{"formula": "LaV2Al20", "sg": "Fd-3m", "xc": "PBE+D3", "magnetic moment [μB/atom]": 0.00}
{"formula": "PrNi5", "sg": "P6/mmm", "xc": "r2SCAN+rVV10", "lattice constant a [Å]": 4.923, "lattice constant c [Å]": 3.914, "observed": "a = 4.957 Å"}
{"formula": "ZrGeO4", "sg": "I41/a", "xc": "vdW-DF3-opt2", "isotropic shear modulus [GPa]": 91.5, "isotropic Young's modulus [GPa]": 241, "isotropic Poisson's ratio": 0.315, "elastic constant C11 [GPa]": 397, "elastic constant C12 [GPa]": 170, "elastic constant C13 [GPa]": 132}
{"formula": "NaBa2Cu3S5", "sg": "C2/m", "xc": "r2SCANh", "calculated least direct gap [eV]": 1.81}
{"formula": "InBr3", "sg": "C2/m", "xc": "revPBE", "remark": "it relaxed far from the starting structure", "lattice constant a [Å]": 7.060, "lattice constant b [Å]": 12.228, "lattice constant c [Å]": 8.946, "cell angle β [degrees]": 103.51, "observed": "a = 6.646, b = 11.641, c = 6.633 Å (diffraction, on the paper's own axes)"}
{"formula": "KDP-type NH6AsO4", "xc": "r2SCAN0", "volume [Å³/atom]": 9.2, "observed": "volume = 9.53 Å³/atom (diffraction)"}
{"formula": "BaNd2ZnO5", "sg": "I4/mcm", "xc": "DFT (LDA)", "remark": "of the electrons alone, at long wavelengths", "refractive index": 2.21, "birefringence": 0.0268}
{"formula": "SnP2S6", "sg": "R3", "case": "on the r2SCAN+rVV10 structure", "xc": "r2SCANh", "calculated least direct gap [eV]": 2.33}